First-principles data

[r²SCAN+rVV10] strontium nickel germanide (SrNi3Ge2) (P6_3/mmc): volume = 16 Å^3/atom
[r2SCAN] BaZnTe2O7 (Ama2): volume = 14 Å^3/atom; vs expt.: volume = 14.12 Å³/atom (296 K, diffraction)
[r2SCAN] K2(NO2)I (Cm): volume = 27 Å^3/atom
[r2SCAN] lithium niobium molybdenum oxide (LiNbMoO6) (R3): volume = 12 Å^3/atom
[r2SCAN] PaO2(IO3) (Pna2_1): volume = 17 Å^3/atom
[HSE06] sodium thallium sulfide (NaTlS) (P4/nmm): volume = 26 Å^3/atom
[r²SCAN+rVV10] Ag2SnBr6 (P-31m): volume = 28 Å^3/atom
[r2SCAN] hafnium zirconium iridium sulfide (Hf2Zr3Ir3S) (P6_3/mcm): volume = 18 Å^3/atom